* GdAgOTe (P4/nmm): HSE06 hybrid DFT Voigt–Reuss–Hill shear modulus 36.53 GPa, E_VRH 93.90 GPa, elastic stiffness constant C11 140.4 GPa, elastic stiffness constant C12 52.06 GPa, elastic stiffness constant C13 45.30 GPa, elastic stiffness constant C33 100.3 GPa
* H3PO4 (Cm): DFT-LDA atomic volume 7.8 Å³/atom [observed: H3PO4 (P212121): volume = 8.55 Å³/atom (295 K, diffraction)]
* Nb4ReMo (Cmmm): PET-OMat-S (machine-learned potential) lowest ω_opt(Γ) (< 0 if imaginary) 154.4 1/cm
* Au (gold) (R-3m): r2SCAN meta-GGA mean density of states in a window of roughly ±0.2 eV centred on E_F 0.276 states/eV per atom, average Fermi velocity 13.68 10⁵ m/s
* ScHf3C2S2 (P3m1): WC mean density of states in a window of roughly ±0.2 eV centred on E_F 0.326 states/eV per atom
* GdRhGa (P-62m): BEEF-vdW atomic volume 19.9 Å³/atom
* CoAg7 (Fm-3m), on the lattice of CoPd7: DFT (PBEsol) compression modulus 228 GPa
* Ti8MoWIr6 (I4/mmm): MACE-MPA-0 (machine-learned potential) heat of formation -0.69 eV/atom
* SnGeSeTe (P2_1/m): r2SCAN+rVV10 effective mass of electrons 0.21 m0
* UGeSe (I4/mmm): mBEEF mean density of states in a window of roughly ±0.2 eV centred on E_F 1.598 states/eV per atom, spin polarisation in the vicinity of the Fermi level 87.11 %, max. atomic spin moment m_s 2.125 μ_B [observed: ordered moment = 0.3 μB (UGeTe type, for U)]
* Ti2Ta3Si4 (P2_1/c): DFT-LDA calculated band gap 0.00 eV
* TiZr2C2 (Immm), +3% (001) biaxial strain: WC mean density of states in a window of roughly ±0.2 eV centred on E_F 0.532 states/eV per atom
* SmSeF (P4/nmm): r2SCAN meta-GGA net magnetic moment μ 1.68 μB per atom
* Pd2PtCd2Se8 (C2/m): vdW-DF (remark: doubtful: it includes the strain energy of another functional's geometry) heat of formation -0.21 eV/atom
* Sc2MnTiO6 (R3): r2SCAN meta-GGA (remark: doubtful) hole effective mass m_h* harmonically averaged over directions 3.878 m0
* Lu2Hf2O7 (C2/m): LAK calculated band gap 4.51 eV
* Zr2CoAs2 (P63/mmc): PBEsol+SOC mean density of states in a window of roughly ±0.2 eV centred on E_F 0.551 states/eV per atom, max. atomic spin moment m_s 0.482 μ_B, maximum absolute m_orb over all atomic sites 0.012 μ_B
* MgCdZn4O6 (P3), -1.5% biaxial strain in the (0001) plane: DFT (PBEsol) atomic volume 12.3 Å³/atom
* Ga2AlBP3Sb (P3m1): r2SCAN meta-GGA unit cell dimension a 3.808 Å, cell length c 12.77 Å, ρ_calc 4.059 g/cm^3, average nearest-neighbor distance 2.315 Å, shortest Sb–X distance (X in the first shell) 2.301 Å, first-shell Sb bond distance (max.) 2.513 Å
* Ti2W10Al3Cu (Fmm2), +3% biaxial strain in the (001) plane: r2SCAN meta-GGA unit cell dimension a 10.28 Å, lattice constant b 10.29 Å, cell length c 9.647 Å, ρ_calc 13.54 g/cm^3, average nearest-neighbor distance 2.558 Å, shortest Cu–X distance (X in the first shell) 2.716 Å
* Ag2HgSnS3Se (Pm): WC (remark: doubtful: it includes the strain energy of another functional's geometry) energy relative to the ordered Cm structure 76.00 meV atom⁻¹
* Sc3Ni (Cmcm): DFT (PBEsol) heat of formation -0.25 eV/atom
* orthorhombic AgCNS (Pnnm): PET-MAD-S 1.6 (machine-learned potential) atomic volume 20.3 Å³/atom [observed: volume = 20.16 Å³/atom (diffraction)]
* VMoAlGe3 (Cm), lattice fixed to that of VMoSiGe3: HSE06 hybrid DFT mean density of states in a window of roughly ±0.4 eV centred on E_F 0.339 states/eV per atom
* Ni5In (Cmmm), spin-unpolarized: WC mean density of states in a window of roughly ±0.4 eV centred on E_F 1.647 states/eV per atom
* PNO2F6 (C2/m), under 1 GPa: HSE06+D3 unit cell dimension a 8.572 Å, lattice constant b 5.610 Å, cell length c 4.840 Å, ρ_calc 2.725 g/cm^3, average nearest-neighbor distance 1.464 Å, average distance from the P site to its 6 nearest neighbors 1.611 Å
* L12 FePd3: HSEsol atomic volume 14.0 Å³/atom
* LuFeGe2 (Cmcm), -3% biaxial strain in the (001) plane: r2SCAN meta-GGA first-shell Lu bond distance (max.) 3.452 Å, strain perpendicular to the (001) plane 4.515 %
* PbTiO3 (lead titanate) (R3c): DFT (PBEsol) atomic volume 12.3 Å³/atom [observed: PbTiO3 (P4mm): volume = 12.68 Å³/atom (298 K, diffraction)]
* CaAgBi2 (P4/nmm): HSE12 atomic volume 27.2 Å³/atom
* trirutile-type lithium hexafluorotitanate, +2.4% (100) biaxial strain: G0W0+BSE binding energy of the first direct exciton 3.198 eV, excitation energy of the lowest-lying bright excitonic state 6.359 eV, n at 589 nm including e–h interaction 1.544
* YBa2Au3O6 (P4/mmm): r2SCAN meta-GGA mean density of states in a window of roughly ±0.4 eV centred on E_F 0.083 states/eV per atom